| formula | theory | volume [Å³ per atom] | experimental value |
|---|---|---|---|
| half-Heusler ZrPdSn | PET-OMAD-S (machine-learned potential) | 20.9 | volume 21.05 Å³/atom (diffraction) |